DFT results

crystal; space group; case; experimental value; theory; remark; conduction-band effective mass [m_e]
Ba3SrTa2O9; P63/m; +0.8% biaxial strain in the (0001) plane; -; r2SCAN; -; 1.29
sulfur dioxide; Aea2, orthorhombic; at 6 GPa; -; r2SCAN+D3(BJ); -; 1.52
Al3Ga2Sc3N8; Cmm2, orthorhombic; -; -; r2SCAN; -; 0.48
V2WO8; Cmm2; -; -; PBEsol; -; 0.74
bismuth oxyselenide; I4/mmm, tetragonal; -1.5% uniaxial strain along [100]; unstrained Bi2O2Se (tetragonal anti-ThCr2Si2 type, I4/mmm): electron mass 0.17 m_e (single crystal, in the basal plane, Shubnikov-de Haas); LDA; doubtful: the gap is so narrow that the bands may be inverted; 0.15
TiAg2K2S4; P1, triclinic; -; -; PBEsol; doubtful: the gap is so narrow that the bands may be inverted; 6.10
potassium tellurate; I4/mmm, tetragonal; on the lattice of Rb2TeO4; -; PBEsol; -; 0.60
Mo2WSe6; P-6m2, hexagonal; +3% biaxial strain in the (0001) plane; -; rev-vdW-DF2; -; 0.71
Sr2C3; Pnnm, orthorhombic; -; -; HSE06; -; 0.54
C34H16; P2_1/c, monoclinic; -2.25% biaxial strain in the (001) plane; -; vdW-DF-cx; -; 1.34
C2H8ClN5O; P-1, triclinic; -1.5% uniaxial strain along [001]; -; r2SCAN+D4; doubtful; 4.52
davemaoite (calcium metasilicate); Pm-3m, cubic; at 6 GPa; -; N12; -; 0.44